At the DFT-PBEsol level, hexagonal hafnium tungsten carbide (HfW$_3$C$_2$) (space group P6$_3$/mmc) ((0001) plane strained biaxially by +1%) shows a volume per atom of 13 Å^3/atom. According to PET-MAD-S 1.6 (machine-learned potential), GeCSi10 (space group Cm) (+2.25% shear strain between [010] and [001]) (remark: without LO-TO splitting) has a top zone-centre optical mode of 670 1/cm. According to vdW-DF-cx, orthorhombic InAl$_2$ intermetallic (space group Cmcm) has a N(E) within ~0.2 eV of E$_F$ of 0.425 states/eV per atom. According to DFT (r2SCAN), a two-dimensional crystal of ordered In$_{0.75}$Ga$_{0.25}$S (-1% equibiaxial in-plane strain) (remark: doubtful) has a conduction band minimum below the vacuum level of 4.2 eV. According to DFT-PBE, Co2RhNiP2 (space group P-62m) (+1% uniaxial strain along [0001]) has a volume per atom of 12 Å^3/atom. According to r²SCAN+D3(BJ), MoSnSi (space group P3212) (-2% biaxial strain in the (0001) plane) has an energy difference ΔE with respect to the unstrained lattice of 14.20 meV/atom and an average of the two in-plane principal stresses (tension taken as positive) of -7.380 GPa. According to DFT-PBE, MnNiSb2 (space group P-3m1) (remark: not the ground state) has a volume per atom of 19 Å^3/atom. At the PET-OMAD-S (machine-learned potential) level, tetragonal WGeSi (space group I4mm) ((001) plane strained biaxially by +1%) shows a volume per atom of 14 Å^3/atom. At the DFT-PBEsol level, Pb3ZrTi2O9 (space group Pmm2) (+2% biaxial strain in the (001) plane) shows a theoretical smallest direct gap of 2.251 eV. At the DFT-PBEsol level, InGaNSb (space group R3m) (+2.4% biaxial strain in the (0001) plane, other dimensions held) (remark: doubtful) shows an average band velocity magnitude at E$_F$ of 3.961 10⁵ m/s and an energy difference ΔE with respect to the unstrained lattice of 11.30 meV/atom. According to DFT (LDA), tetragonal strontium zirconium niobium oxide (Sr$_2$ZrNbO$_6$) (space group P4/mmm) has a N(E) within ~0.2 eV of E$_F$ of 0.211 states/eV per atom. Experiment gives InP (P63mc) a band gap of 1.42 eV (nanostructure, 300 K, photoluminescence). According to GW (G0W0@PBE), WZ InP has a theoretical smallest direct gap of 0.953 eV. At the PBE0 level, orthorhombic BaCaHfZrO$_6$ (space group Pmmm) shows a theoretical smallest direct gap of 5.818 eV. At the DFT-PBEsol level, tetragonal CaIn$_2$Sn intermetallic (space group P4/mmm) (fixed CaSnPb$_2$ cell) (remark: doubtful) shows an average band velocity magnitude at E$_F$ of 6.869 10⁵ m/s. Measurements on MoS1.5Se0.5 (alloy, P63/mmc) find an optical gap of 1.79 eV (1 layer, photoluminescence). According to optB88-vdW, trigonal ordered MoS$_{1.5}$Se$_{0.5}$ (space group P$\bar{3}$m1) has a theoretical bandgap energy of 0.5 eV. According to DFT-PBEsol, Co2GeSi (space group P21) (+1% uniaxial strain along [100]) has a lattice constant a of 4.520 Å, a unit-cell edge length b of 4.463 Å, a c-axis lattice parameter of 4.472 Å, a mass density of 8.047 g cm⁻³, an average nearest-neighbor distance of 2.322 Å and a shortest Co nearest-neighbour distance of 2.302 Å. According to HSE03, tetragonal hafnium zirconium tin oxide (HfZr$_2$SnO$_8$) (space group P$\bar{4}$m2) has a theoretical smallest direct gap of 3.544 eV. At the PBE+D3(BJ) level, cubic ordered Ge$_{2.5}$Si$_{0.5}$N$_4$ (space group F$\bar{4}$3m) shows an electron effective mass of 0.37 mₑ. According to DFT (LDA), CuPt-ordered In$_{0.5}$Ga$_{0.5}$Sb has a volume per atom of 31 Å^3/atom. According to DFT-PBE, cubic magnesium titanium nitride (Mg$_4$TiN$_4$) (space group P$\bar{4}$3m) has a volume per atom of 13 Å^3/atom. According to DFT-PBEsol, hexagonal ordered Ta$_{0.4}$Nb$_{0.6}$N (space group P$\bar{6}$m2) ((0001) plane strained biaxially by +1.6%) has a strain component in the direction normal to (0001) of -0.567 %. At the MACE-MPA-0 (machine-learned potential) level, tetragonal tungsten arsenide (WAs$_2$) (space group I4/mmm) shows a polycrystalline shear modulus in the Voigt-Reuss-Hill approximation of 29.44 GPa, an aggregate Young's modulus Y (VRH) of 82.58 GPa, an elastic stiffness constant C$_{11}$ of 267.1 GPa, an elastic stiffness constant C$_{12}$ of 103.8 GPa, an elastic stiffness constant C$_{13}$ of 118.7 GPa and an elastic stiffness constant C$_{33}$ of 135.7 GPa. At the DFT (r2SCAN) level, a 2D sheet of Ga₄TeSeS₂ shows an electron effective mass of 0.21 mₑ. At the DFT-PBEsol level, hexagonal Gd$_2$O$_3$ (space group P$\bar{3}$m1) shows a maximum spin magnetic moment on a single atom of 6.778 Bohr magnetons.